DFT results

Formula, Symmetry, Case, Method, Remark, Result, expt.
GaAl2N3, P3m1, P = 4.5 GPa, DFT-r2SCAN, -, lowest Γ-point phonon frequency excluding acoustic modes (imaginary reported as negative) 149.4 cm⁻¹; mean phonon thermal conductivity κ_ph at a temperature of 300 K 159.1 W/mK; lattice thermal conductivity perpendicular to the c axis at 300 K 190.8 W/mK; κ_ph ∥ c at 300 K 95.81 W/mK; isotropic average of the lattice thermal conductivity tensor at 300 K in the absence of isotopic disorder 169.3 W/mK, -
Fe4CoNiB4, C2/m, -, DFT-r2SCAN, -, net magnetic moment μ 1.18 μB/atom, -
IrPdO4, Cmmm, -, DFT-r2SCAN, -, lowest Γ-point phonon frequency excluding acoustic modes (imaginary reported as negative) -68.59 cm⁻¹, -
CdZn3Se4, R3m, -2.4% biaxial strain in the (11-20) plane, GW (G0W0@r2SCAN), -, computed bandgap 2.03 eV, "CdZn3Se4 (alloy, F-43m): band gap 2.46 eV (film, 15 K, photoluminescence)"
AlGaSb2O8, P2, (001) in-plane biaxial strain of +1%, AM05, -, computed min. direct gap 1.864 eV, -
NaCaLaF6, P3, -1% biaxial strain in the (0001) plane, DFT-PBEsol, -, low-frequency dielectric constant 9.9, -
LiLa2AuO2Se2, P-4m2, -, DFT-r2SCAN, -, volumetric mass density 7.199 g cm⁻³; avg. NN distance r_NN 2.525 Å; unit-cell parameter a 4.124 Å; lattice parameter c 9.110 Å; avg. NN distance at the Au site (4 neighbors) 2.661 Å, -
SnGeSTe, R3m, +1.6% biaxial strain in the (0001) plane, MACE-MPA-0 (machine-learned potential), -, cell volume per atom 27.7 Å^3/atom, -
Sc2HfAu2, P-3m1, -, DFT-PBEsol, -, basal-plane ρλ 15.78 10⁻¹⁶ Ω m²; out-of-plane (c-axis) ρλ product 26.69 10⁻¹⁶ Ω m²; Poisson's ratio (Hill) 0.391; longitudinal acoustic velocity (polycrystalline average) 3.674 km s⁻¹; transverse elastic wave velocity in the polycrystal 1.556 km s⁻¹; elastic-constant Debye temperature T_D 188.6 K, -
RbBiIn2I6, R3, -, DFT-r2SCAN, without LO-TO splitting, maximum zone-center phonon frequency (no LO-TO splitting) 106 cm⁻¹, -
YZnGa, P63mc, P = 12 GPa, MS-B86bl, -, cell volume per atom 17.7 Å^3/atom, -
CdZn3Se2Te2, Cm, (001) in-plane biaxial strain of +1.2%, DFT-r2SCAN, -, lowest Γ-point phonon frequency excluding acoustic modes (imaginary reported as negative) 40.04 cm⁻¹, -
α-VIr, -, -, RPA@r2SCAN, doubtful: it includes the strain energy of another functional's geometry, heat of formation -0.59 eV atom⁻¹, -
AgTlInAlF6, F-43m, -, PET-MAD-S 1.6 (machine-learned potential), doubtful: the cell and its end members may not have kept one structure, AgTl2AlF6–AgIn2AlF6 mixing energy (Fm-3m endmembers as reference) -0.058 meV per atom, -
Y4ZrTiZn6, C2/m, -, DFT-HSE06, -, heat of formation -0.31 eV atom⁻¹, -
TiClI3, P63mc, -, HSE06+D3, without LO-TO splitting, maximum zone-center phonon frequency (no LO-TO splitting) 472 cm⁻¹, -
ZrAuAg2, Pmm2, -, DFT-r2SCAN, -, unit-cell parameter a 3.062 Å; b-axis lattice constant 3.724 Å; lattice parameter c 6.538 Å; volumetric mass density 11.23 g cm⁻³; avg. NN distance r_NN 2.867 Å, -
cubic spinel Zn2GeO4, Fd-3m, -, DFT-PBEsol, -, mean high-frequency relative permittivity 4.679; long-wavelength index of refraction (isotropic average) 2.163; n_e − n_o 0.000, "Zn2GeO4 (R-3): refractive index 1.769 (at 589 nm, middle principal value)"
Zr3Mg, Pmmm, -, DFT-HSE06, -, elastic-constant Debye temperature T_D 304.5 K, -
CaPd3Au2, P6/mmm, -, DFT-HSE06, -, electronic density of states near the Fermi level (within about 0.2 eV) 0.312 states/eV per atom, -
antiperovskite SnY3C, -, -, MACE-MPA-0 (machine-learned potential), -, cell volume per atom 23.5 Å^3/atom, -
Ir3CuAl4, P4/mmm, -, SevenNet-0 (machine-learned potential), -, stiffness matrix element C44 37.77 GPa; Poisson's ratio (Hill) 0.427; longitudinal acoustic velocity (polycrystalline average) 4.365 km s⁻¹; transverse elastic wave velocity in the polycrystal 1.557 km s⁻¹; elastic-constant Debye temperature T_D 220.7 K, -
InBi2Te, P-1, -, DFT (LDA), -, electronic density of states near the Fermi level (within about 0.4 eV) 0.316 states/eV per atom, -
HfTiIr6, Fm-3m, -, r2SCAN+rVV10, -, cell volume per atom 14.8 Å^3/atom, -
NbMoCo2, Cmmm, -, LAK, -, heat of formation 0.29 eV atom⁻¹, -
Lu2CuAl3, P3m1, at the lattice parameters of Y2CuAl3, DFT-PBEsol, -, electronic density of states near the Fermi level (within about 0.2 eV) 0.392 states/eV per atom; Drude plasma energy ħω_p averaged over directions 3.209 eV; basal-plane Drude plasma energy ħω_p 3.756 eV; direction-averaged ρλ 24.44 10⁻¹⁶ Ω m²; basal-plane ρλ 18.59 10⁻¹⁶ Ω m²; out-of-plane (c-axis) ρλ product 65.95 10⁻¹⁶ Ω m², -
tetradymite-type Bi2Te2Se, R-3m, uniaxial [1-100] strain of +1.5%, PET-OMat-S+D3(BJ) (machine-learned potential), -, cell volume per atom 31.8 Å^3/atom, -
Mg2PdH4, I4/mmm, -, DFT-r2SCAN, -, electronic density of states near the Fermi level (within about 0.2 eV) 0.114 states/eV per atom, -
TiCuAl4, P3m1, -, EAM (force field), -, compression modulus 78 GPa, -
Si4GeSn3, Amm2, -, MACE-MPA-0 (machine-learned potential), -, elastic-constant Debye temperature T_D 256.5 K, -
VPd2Au, P4/mmm, -, DFT-HSE06, without LO-TO splitting, maximum zone-center phonon frequency (no LO-TO splitting) 266 cm⁻¹, -
indium niobate, F-43m, -, DFT-PBEsol, -, cell volume per atom 29.3 Å^3/atom, InNbO4 (P2/c): volume 11.96 Å³/atom (diffraction)